When a (100) slab of In<sub>3</sub>Ga<sub>2</sub>As<sub>4</sub>Sb [#44] (4.2 Å slab) is calculated with PBE+D3(BJ), the ionization energy is 4.88 eV.
When a (11-20) slab of Ga<sub>2</sub>PSb [#156] (4.1 Å slab) is calculated with PBE+D3, the ionization energy is 5.32 eV.
We ran LDA on the (010) surface of AlBN2 [Cm] (6.7 Å film) and found that its ionization energy is 5.30 eV.
We ran RPBE on a (110) slab of chalcopyrite beryllium silicon nitride [#122] (7.2 Å slab) and found that its ionization energy is 5.91 eV.
We ran r2SCAN+rVV10 on a sheet of LuTlPI [R3m] (3 layers) (remark: doubtful) and found that its ionization energy is 5.57 eV.
We ran HSE06@PBE on a (110) slab of B1 strontium telluride (14.0 Å slab) and found that its ionization energy is 4.62 eV.
When a sheet of BiSbSeTe2 [R3m] (1 layer) is calculated with LDA (remark: doubtful), the ionization energy is 5.39 eV.
We ran LDA on a (11-20) slab of Ga<sub>4</sub>AlN<sub>3</sub>P<sub>2</sub> [#160] (5.1 Å slab) and found that its ionization energy is 5.36 eV.
We ran r²SCAN on a (001) slab of B1 calcium selenide (8.8 Å slab) and found that its ionization energy is 4.96 eV.
When a (10-10)-oriented slab of gallium arsenide (thickness ≈ 10 Å, Sb substituted for the outermost As) is calculated with LDA, the ionization energy is 4.34 eV.
In experiments on the (001) surface of TiO2 (P42/mnm), the ionisation energy is 7.57 eV (single crystal, (001) face, UPS work function plus XPS valence-band edge). When a (001) slab of rutile titanium dioxide (8.8 Å slab) is calculated with GGA-PBEsol, the ionization energy is 6.33 eV.
When In2O3 (Ia-3) is measured, the ionisation energy is 8.15 eV. We ran LDA on the (0001) surface of corundum-type In2O3 [R-3c] (9.7 Å film) and found that its ionization energy is 7.17 eV.
We ran GGA-PBE on the (10-10) surface of ScAlN2 [R-3m] (4.3 Å film) and found that its ionization energy is 3.16 eV.
We ran GGA-PBEsol on the (10-10) surface of GaF3 [R-3c] (7.2 Å film) and found that its ionization energy is 9.56 eV.
We ran GGA-PBE on a nanosheet of WSeTe [#164] (2-layer stack) and found that its ionization energy is 5.11 eV.
When a nanosheet of Hf<sub>2</sub>ZrTiS<sub>8</sub> [#10] (3-layer stack) is calculated with vdW-DF-C09, the ionization energy is 6.19 eV.